First-principles data

When BN in Fmm2 is calculated with GFN1-xTB (tight binding), the cell volume per atom is 9.3 A^3/atom. Experimentally, BN (F-43m) has a volume of 5.91 Å³/atom (diffraction).

We ran mBJ on ordered ZnS0.75Se0.25 in Pm, #6 (-0.75% [001] uniaxial strain) and found that its hole effective mass (harmonic mean over directions) is 0.608 m_0.

We ran PBEsol on Ag9InSn2 in P-6m2 and found that its average DOS within approximately ±0.4 eV of the Fermi level is 0.315 states/eV per atom.

We ran PBE on Ca2NBr in R-3m, #166 ((0001)-plane biaxial strain: +0.75%) and found that its calculated min. direct gap is 2.398 eV.

When CsCl-type RbI (ε_biax = +2% in the (001) plane, all other strains zero) is calculated with PET-MAD-S 1.6+D3(BJ) (machine-learned potential) (remark: without LO-TO splitting), the highest phonon wavenumber at q = 0 (without LO–TO splitting) is 62 cm-1. In experiments on RbI (Fm-3m), the highest zone-centre phonon is 76 cm⁻¹ (film, far-infrared transmission).

When GeSiO4 in P63mc is calculated with LDA+U, the electron band mass is 0.62 m_0.

When ordered GaSe0.75S0.25 in P3m1, #156 is calculated with PBE+D3(BJ) (remark: doubtful), the ρ is 4.814 g/cc.

When Co9WTaTi in P3m1, #156 (+1.2% [0001] uniaxial strain) is calculated with PBEsol, the cell volume per atom is 11.3 A^3/atom.

When LiO in P4_2/mmc, #131 is calculated with LDA, the cell volume per atom is 10.2 A^3/atom. Experiment gives LiO (P63/mmc) a volume of 8.47 Å³/atom (diffraction).

We ran MACE-MPA-0 (machine-learned potential) on ordered K0.5Li0.5TaO3 in Pmm2, #25 (+0.8% [010] uniaxial strain) and found that its cell volume per atom is 13.1 A^3/atom.

When a 2D sheet of WNbTe4 (+1.5% in-plane biaxial strain) is calculated with PET-OMAD-S (machine-learned potential), the E_strain is 3.918 meV atom⁻¹ and the average in-plane stress (tensile positive) is 1.123 N/m.

We ran PBEsol on Al6Cu2CoMn3 in P4/mmm, #123 (under 5 GPa pressure) and found that its unit-cell parameter a is 2.792 Å, its length of lattice vector c is 18.64 Å, its ρ is 5.860 g/cc, its mean distance to the closest neighbouring atom is 2.499 Å, its minimum distance from Al to its nearest neighbors is 2.426 Å and its largest Al–ligand distance in the first coordination shell is 2.820 Å.

When ZnSrF4 in Cmc2_1, #36 is calculated with r²SCAN, the cell volume per atom is 13.7 A^3/atom. Measurements on ZnSrF4 (I41/a) find a volume of 14.42 Å³/atom (diffraction).

We ran PBEsol on InS in Fm-3m and found that its average DOS within approximately ±0.2 eV of the Fermi level is 0.485 states/eV per atom.

We ran HSE06 on WSe3 in P4/ncc, #130 ((001)-plane biaxial strain: -3%) and found that its calculated band-gap energy is 0.64 eV.

When Rh is calculated with PBEsol, the average DOS within approximately ±0.2 eV of the Fermi level is 1.283 states/eV per atom, the mean Fermi velocity ⟨vF⟩ is 6.149 10⁵ m/s, the GH is 171.3 GPa, the Hill-averaged Young's modulus is 429.6 GPa, the elastic stiffness coefficient c11 is 462.4 GPa and the elastic stiffness coefficient c12 is 205.3 GPa. Experiment gives it a shear modulus of 150 GPa (fcc, 293 K), a Young's modulus of 379 GPa (293 K, low reliability), a C11 of 412.6 GPa (single crystal, 300 K) and a C12 of 194 GPa (fcc, 300 K).